Simulation summary

When MgCd2ZnS4 [P3m1, no. 156] is calculated with revPBE, the volume is 24.8 Å³ per atom.
When ordered Mg0.5Cd0.5Se [P3m1, no. 156] is calculated with vdW-DF, the volume is 29.3 Å³ per atom.
When gamma-trisilicon tetranitride (ε_biax = +0.8% in the (110) plane) is calculated with PET-OMAD-S (machine-learned potential), the volume is 8.4 Å³ per atom. In experiments on unstrained Si3N4 (P63/m), the volume is 10.39 Å³/atom (200 K, diffraction).
When ScPb2NbO6 [Amm2] is calculated with MACE-MPA-0 (machine-learned potential), the volume is 14.5 Å³ per atom.